{"formula": "SiZrO4", "sg": "Pmmn", "xc": "GW (G0W0 from PBEsol)", "theoretical band gap [eV]": 4.00, "expt.": "SiZrO4 (I41/amd): band gap 7.1 eV (estimate from synchrotron-excited luminescence spectra)"}
{"formula": "MoWO6", "sg": "Amm2", "xc": "GW (G0W0 from PBE)", "theoretical band gap [eV]": 2.82}
{"formula": "MoGeSi", "sg": "I4mm", "case": "+2% biaxial strain in the (001) plane", "xc": "LDA (VWN)", "theoretical band gap [eV]": 0.00}
{"formula": "Ti3ZrO8", "sg": "C222", "xc": "vdW-DF-cx", "theoretical band gap [eV]": 2.23}
{"formula": "WHf2SiO8", "sg": "Pm", "xc": "SCAN", "remark": "doubtful: a missing or small moment may come from starting with too little spin, or none", "theoretical band gap [eV]": 0.30}
{"formula": "Al5GaN6", "sg": "P31m", "case": "+2% biaxial strain in the (11-20) plane, other dimensions held", "xc": "RPBE+D3", "theoretical band gap [eV]": 3.36}
{"formula": "Ge3Si3N8", "sg": "Pm", "xc": "DFT (LDA)", "theoretical band gap [eV]": 3.31}
{"formula": "GaIn3Cd2O8", "sg": "R-3m", "xc": "HSE06@PBE", "theoretical band gap [eV]": 2.48}
{"formula": "Zn6CdMgS8", "sg": "P-42m", "xc": "DFT (PBE)", "theoretical band gap [eV]": 1.95}
{"formula": "Al2YLaO6", "sg": "P-3m1", "xc": "DFT (LDA)", "theoretical band gap [eV]": 3.32}
{"formula": "In2NAs", "sg": "P3m1", "case": "-1.5% biaxial strain in the (10-10) plane, other dimensions held", "xc": "DFT (PBEsol)", "theoretical band gap [eV]": 0.00}
{"formula": "Al5PAs4", "sg": "R3m", "xc": "PBE0", "theoretical band gap [eV]": 2.77}
{"formula": "TiZrSr2O6", "sg": "Amm2", "xc": "hybrid DFT (HSE06)", "theoretical band gap [eV]": 3.81}
{"formula": "MnFe", "sg": "P4/mmm", "case": "+2.4% uniaxial strain along [001]", "xc": "WC", "remark": "doubtful", "theoretical band gap [eV]": 0.00}
{"formula": "Ge4S5Se2Te", "sg": "Cm", "xc": "rSCAN", "theoretical band gap [eV]": 0.00}
{"formula": "InY2N3", "sg": "Immm", "xc": "DFT (PBEsol)", "theoretical band gap [eV]": 1.22}